Computed values

EAM (force field) run on Fe3Pt2Ni3 (P4mm) finished: compression modulus = 184 GPa
GGA-PBE run on K6BiAs (P4/mmm) finished: formation energy from the elements = -0.31 eV atom⁻¹
rVV10 run on tetragonal TaW₆ (I4/mmm, No. 139) (remark: doubtful: it includes the strain energy of another functional's geometry) finished: formation energy from the elements = -0.06 eV atom⁻¹
GGA-PBEsol run on Co4GeSi3 (R3), -1% uniaxial strain along [11-20] finished: atomic volume = 10.9 A^3/atom
GGA-PBEsol run on orthorhombic BiTaO₄ (Cmmm, No. 65) finished: formation energy from the elements = -2.16 eV atom⁻¹
PBEsol+D3(BJ) run on rhombohedral Sb₂Se₂Te (R3̄m, No. 166), +3% biaxial strain in the (0001) plane (remark: doubtful: the gap is so narrow that the bands may be crossed or inverted) finished: calculated band gap = 0.03 eV
HSE06@PBE run on monoclinic Li₅TaO₅ (C2/m, No. 12) finished: calculated band gap = 5.60 eV
PBE+U run on monoclinic NaV₅Nb₄O₁₈ (Cm, No. 8) finished: atomic volume = 11.4 A^3/atom
HSE06@PBE run on rhombohedral InAlO₃ (R3, No. 146) finished: calculated minimum direct band gap = 3.956 eV
PBE0 run on monoclinic In₄AlP₄Bi (Cm, No. 8) finished: calculated minimum direct band gap = 0.575 eV
LDA run on monoclinic Ge₃Sb₂Se₃Te₃ (C2/m, No. 12) finished: formation energy from the elements = -0.08 eV atom⁻¹
MACE-MPA-0 (machine-learned potential) run on hexagonal MnNiGe (P63/mmc), +3% uniaxial strain along [1-100], other dimensions held finished: energy relative to the unstrained structure = 8.235 meV atom⁻¹, σ (uniaxial, tension positive) = 6.495 GPa
LDA run on NbH (I4/mmm), -0.75% biaxial strain in the (001) plane finished: DOS near EF (about ±0.2 eV) = 0.556 states/eV per atom, avg. Fermi velocity vF = 4.644 10⁵ m/s
PBE+D3(BJ) run on trigonal TaMoS₂Se₂ (P3m1, No. 156), +3% biaxial strain in the (0001) plane, other dimensions held finished: average nearest-neighbour interatomic distance = 2.513 Å, min. S–1NN distance = 2.449 Å, largest S–ligand distance in the first coordination shell = 2.471 Å
LDA run on 2H-WSSe finished: calculated minimum direct band gap = 1.701 eV; vs observed: WSSe (alloy, P63/mmc): optical gap = 1.77 eV (1 layer, micro-photoluminescence peak)
GGA-PBEsol run on monoclinic MnFe₃ (P2/m, No. 10) finished: a = 2.393 Å, unit-cell parameter b = 3.948 Å, c-axis length = 4.631 Å, volumetric mass density = 8.573 g/cc, average nearest-neighbour interatomic distance = 2.393 Å, lattice angle β of the conventional cell = 99.87 deg